First-principles data

When ceria (CeO2) (space group Fm-3m) (on the r2SCAN structure) is calculated with r²SCAN with independent particles and G0W0's gap, the electronic part of the relative permittivity (ε_el) is 5.96. In the lab, it shows an electronic permittivity of 5.31 (single crystal, transmissivity and reflectivity).